Simulation summary

| crystal | space group | system | theory | remark | polycrystalline longitudinal elastic wave velocity vl [km/s] | vt (polycrystal) [km/s] | θD from the mean sound velocity [K] | experiment |
|---|---|---|---|---|---|---|---|---|
| PbTe | Fm-3m, #225 | at p = 4 GPa | PET-OMat-S (machine-learned potential) | - | 3.022 | 1.536 | 160.6 | PbTe (Fm-3m) at ambient pressure: Debye temperature = 176.9 K (from elastic constants, ultrasonic pulse echo); PbTe (NaCl type, Fm-3m) at ambient pressure: transverse speed of sound = 1600 m/s; PbTe (rock-salt, Fm-3m) at ambient pressure: longitudinal speed of sound = 2910 m/s (ultrasonic) |
| Sr2ZrSnO6 | Fm-3m | - | MACE-MPA-0 (machine-learned potential) | - | 6.841 | 3.910 | 533.4 | - |
| AgCd2CCl | Imma, #74 | Ima2-ordered | PBE | - | 3.853 | 1.838 | 230.8 | - |
| Mg4VN4 | P-43m, #215 | - | PET-OMat-S (machine-learned potential) | - | 8.651 | 4.992 | 712.5 | - |
| NbTiMo2 | Fm-3m, #225 | - | PET-MAD-S 1.6 (machine-learned potential) | - | 4.899 | 2.165 | 285.7 | - |
| Zr3N4 | Fd-3m, #227 | - | MACE-MPA-0 (machine-learned potential) | - | 6.738 | 3.284 | 458.0 | - |
| NiNaF3 | Pm-3m, #221 | - | MACE-MPA-0 (machine-learned potential) | - | 6.239 | 3.338 | 474.9 | - |
| half-Heusler LuNiBi | - | - | PBEsol | - | 3.814 | 2.197 | 263.5 | - |
| γ-CuCl | - | - | MACE-MPA-0 (machine-learned potential) | - | 3.455 | 1.510 | 186.9 | longitudinal speed of sound = 3.512 km/s (zincblende, Hill average from single-crystal stiffnesses, ultrasonic pulse), transverse speed of sound = 1.456 km/s (zincblende, Hill average from single-crystal stiffnesses, ultrasonic pulse), Debye temperature = 240 K (sphalerite, 300 K) |
| half-Heusler ScPdSb | - | - | MACE-MPA-0 (machine-learned potential) | - | 4.512 | 2.239 | 268.9 | - |
| B1 KCl | - | - | PET-OMAD-S (machine-learned potential) | - | 3.899 | 2.194 | 232.9 | longitudinal speed of sound = 3.946 km/s (rock salt, 298 K, Hill average from single-crystal elastic constants, ultrasonic pulse), transverse speed of sound = 2.18 km/s (sylvite, isotropic polycrystalline average), Debye temperature = 230 K (low-temperature value) |
| OsPb | P213 | - | r²SCAN | - | 3.433 | 1.605 | 201.4 | - |
| rock-salt GeSe | Fm-3m | - | r²SCAN | - | 4.754 | 2.926 | 342.2 | - |
| R8 Ge | R-3, #148 | - | GFN1-xTB (tight binding) | - | 4.420 | 2.513 | 295.0 | Ge (Fd-3m): longitudinal speed of sound = 5.41 km/s, transverse speed of sound = 3.1 km/s (293 K), Debye temperature = 360 K (approximate value) |
| fcc Ti | - | - | PBEsol | - | 5.860 | 2.781 | 364.5 | Ti (P63/mmc): longitudinal speed of sound = 6070 m/s (298 K), transverse speed of sound = 3182 m/s (293 K); Ti (α, A3, P63/mmc): Debye temperature = 415 K |
| Ca3Au8 | Im-3m, #229 | - | MACE-MPA-0 (machine-learned potential) | - | 2.239 | 0.955 | 112.5 | - |
| Ag4I3Cl | Pm-3m, #221 | - | LDA | doubtful | 3.281 | 1.419 | 164.8 | - |
| bcc Nb | - | - | MEAM (force field) | - | 5.018 | 1.931 | 248.8 | longitudinal speed of sound = 5.07 km/s, transverse speed of sound = 2100 m/s (bcc), Debye temperature = 275 K (bcc, calorimetric, approximate) |
| Lu4As3P | Pm-3m, #221 | - | PBE | doubtful | 4.132 | 2.346 | 274.5 | - |
| B1 RbF | - | - | r²SCAN | - | 3.588 | 1.878 | 222.8 | longitudinal speed of sound = 3.42 km/s (rock salt, polycrystal), transverse speed of sound = 1.828 km/s (rock salt, 295 K, Hill average of single-crystal constants, ultrasonic pulse), Debye temperature = 224 K (from elastic constants) |
| PdTe2 | Pa-3, #205 | - | PET-OMat-S (machine-learned potential) | - | 3.358 | 1.532 | 176.0 | PdTe2 (layered transition metal dichalcogenide, P-3m1): Debye temperature = 212 K (single crystal, calorimetric, relaxation calorimetry) |
| NaSrIn3P4 | P-43m, #215 | - | PET-OMAD-S+D3(BJ) (machine-learned potential) | - | 4.162 | 1.775 | 200.9 | - |
| rock-salt VN | Fm-3m, #225 | - | SevenNet-l3i5 (machine-learned potential) | - | 7.860 | 2.562 | 421.0 | Debye temperature = 420 K (calorimetric) |
| PbS | Fm-3m | on the lattice of PbSe | SevenNet-0 (machine-learned potential) | - | 2.945 | 1.647 | 175.4 | unstrained PbS (Fm-3m): Debye temperature = 229 K (from elastic constants); unstrained PbS (NaCl type, Fm-3m): transverse speed of sound = 1910 m/s; unstrained PbS (cubic, Fm-3m): longitudinal speed of sound = 4080 m/s, or 4.08 km/s (298 K) |